DFT results

HfGe in Fm-3m; DFT-HSE06; theoretical band gap: 0.00 eV [lab value: HfGe (Pnma): band gap 0 eV (metallic, no gap)]
hexagonal Ti4InGeC2 in P-6m2, no. 187, (11-20)-oriented surface, 6.2-Å-thick slab; DFT-PBEsol; theoretical band gap: 0.00 eV
Y3Sb2Te, (10-10)-cut slab, t_film ≈ 11 Å, surface ∥ parent {211}_cubic; HISS; theoretical band gap: 0.00 eV
ScFeCo2Sb2 in Pmn21; BEEF-vdW; theoretical band gap: 0.00 eV